First-principles data

r2SCAN+rVV10 run on rhombohedral ZrIBr [R3m], temperature: 300 finished: lattice thermal conductivity along the c axis at 300 K (BTE, r2SCAN) = 1.20 W/(m K)
DFT (r2SCAN) run on AgAu3O6 [P1], temperature: 300 finished: lattice thermal conductivity along the c axis at 300 K (BTE, r2SCAN) = 14.76 W/(m K)
DFT (r2SCAN) run on cubic antiperovskite Na3HTe, temperature: 300 finished: lattice thermal conductivity along the c axis at 300 K (BTE, r2SCAN) = 1.60 W/(m K)
DFT (r2SCAN) run on tetragonal AlTaO4 [I41md], temperature: 300 finished: lattice thermal conductivity along the c axis at 300 K (BTE, r2SCAN) = 10.66 W/(m K); vs measured: AlTaO4 (C2/m): thermal conductivity = 3.9 W/(m K) (polycrystal, 94.5% dense, 298 K, laser flash with DSC heat capacity)
DFT (r2SCAN) run on orthorhombic InS [Pnnm], temperature: 300 finished: lattice thermal conductivity along the c axis at 300 K (BTE, r2SCAN) = 8.74 W/(m K)
DFT (r2SCAN) run on tetragonal ZnAl2GeSb4 [I-42m], temperature: 300 finished: lattice thermal conductivity along the c axis at 300 K (BTE, r2SCAN) = 26.69 W/(m K)
r2SCAN+rVV10 run on LuZnHfN3 [R3m], temperature: 300 finished: lattice thermal conductivity along the c axis at 300 K (BTE, r2SCAN) = 9.33 W/(m K)
DFT (r2SCAN) run on rhombohedral MgNiF6 [R-3], temperature: 300 finished: lattice thermal conductivity along the c axis at 300 K (BTE, r2SCAN) = 12.24 W/(m K)
DFT (r2SCAN) run on trigonal KYMg4Se6 [P-3m1], temperature: 300 finished: lattice thermal conductivity along the c axis at 300 K (BTE, r2SCAN) = 2.67 W/(m K)
r2SCAN+rVV10 run on arsenopyrite-type OsAsS, temperature: 300 finished: lattice thermal conductivity along the c axis at 300 K (BTE, r2SCAN) = 41.42 W/(m K)
r2SCAN+rVV10 run on rhombohedral RuOs3Ge4 [R3], temperature: 300 finished: lattice thermal conductivity along the c axis at 300 K (BTE, r2SCAN) = 8.77 W/(m K)
DFT (r2SCAN) run on MgO, temperature: 300 finished: lattice thermal conductivity along the c axis at 300 K (BTE, r2SCAN) = 58.23 W/(m K), relative increase in r²SCAN κ_lat at T = 300 K on removing phonon-isotope scattering = 14.2 %; vs measured: thermal conductivity = 37.7 W/(m K) (298 K)
DFT (r2SCAN) run on monoclinic K2ZnSiS4 [C2/c], temperature: 300 finished: lattice thermal conductivity along the c axis at 300 K (BTE, r2SCAN) = 0.44 W/(m K)
DFT (r2SCAN) run on monoclinic GeSi8As7 [P2/m], temperature: 300 finished: lattice thermal conductivity along the c axis at 300 K (BTE, r2SCAN) = 4.22 W/(m K)
DFT (r2SCAN) run on trigonal Co4Al2O9 [P-3c1], temperature: 300 finished: lattice thermal conductivity along the c axis at 300 K (BTE, r2SCAN) = 40.16 W/(m K)
r2SCAN+rVV10 run on orthorhombic ordered SnSe0.5S0.5 [Pmc21], temperature: 300 finished: lattice thermal conductivity along the c axis at 300 K (BTE, r2SCAN) = 1.10 W/(m K)
DFT (r2SCAN) run on monoclinic Cs3BaZrSbTe3 [P21/c], temperature: 300 finished: lattice thermal conductivity along the c axis at 300 K (BTE, r2SCAN) = 0.18 W/(m K)
DFT (r2SCAN) run on ZnO [F-43m], temperature: 300, grain: 20 finished: lattice thermal conductivity along the c axis at 300 K (BTE, r2SCAN) = 52.90 W/(m K); vs measured: ZnO (P63mc): thermal conductivity = 54 W/(m K) (single crystal, along c, 300 K)
DFT (r2SCAN) run on monoclinic AlMoO4 [C2/m], temperature: 300 finished: lattice thermal conductivity along the c axis at 300 K (BTE, r2SCAN) = 22.40 W/(m K)
r2SCAN+rVV10 run on orthorhombic NaCaTmS3 [Imm2], temperature: 300 finished: lattice thermal conductivity along the c axis at 300 K (BTE, r2SCAN) = 4.31 W/(m K)
DFT (r2SCAN) run on AlSi2ON3 [P21/m], temperature: 300, grain: 20 finished: lattice thermal conductivity along the c axis at 300 K (BTE, r2SCAN) = 80.71 W/(m K)
r2SCAN+rVV10 run on GaGeAsTe [R3m], temperature: 300 finished: lattice thermal conductivity along the c axis at 300 K (BTE, r2SCAN) = 2.27 W/(m K)
DFT (r2SCAN) run on Sr2Sn [Pnma], temperature: 300 finished: lattice thermal conductivity along the c axis at 300 K (BTE, r2SCAN) = 1.07 W/(m K)
DFT (r2SCAN) run on CuAu2NbTe4 [P-42m], temperature: 300 finished: lattice thermal conductivity along the c axis at 300 K (BTE, r2SCAN) = 2.59 W/(m K)